Task: estimate the HSE06@PBE result for Pb4Sn2P2O13 (Imm2, orthorhombic).
Answer: calculated minimum direct band gap 2.905 eV

Q: What does HSEsol give for CuInCl4 (P2/m, monoclinic)?
A: The calculated minimum direct band gap is 2.042 eV.

Q: What does LDA give for Ge2Sc2Te5 (P-3m1, trigonal) (+2% biaxial strain in the (0001) plane)?
A: The calculated minimum direct band gap is 0.752 eV.

Task: estimate the HSE06@PBE result for InGaAlP3 (P3m1, trigonal) (-3% biaxial strain in the (0001) plane, other dimensions held).
Answer: calculated minimum direct band gap 2.062 eV

When unstrained SrTiO3 (perovskite, I4/mcm) is measured, the band gap is 3.26 eV (single crystal, 3 K, optical absorption).
Task: estimate the PBE0 result for tetragonal SrTiO3 (I4/mcm) (-3% biaxial strain in the (001) plane).
Answer: calculated minimum direct band gap 4.325 eV

Task: estimate the LDA result for Zr3N2O3 (Cmc21, orthorhombic) (-1% biaxial strain in the (100) plane).
Answer: calculated minimum direct band gap 2.675 eV

Task: estimate the PBEsol result for an isolated sheet of YSnSbS4.
Answer: calculated minimum direct band gap 0.985 eV

Task: estimate the WC result for Mg3ReH7 (P63/mmc, hexagonal).
Answer: calculated minimum direct band gap 2.599 eV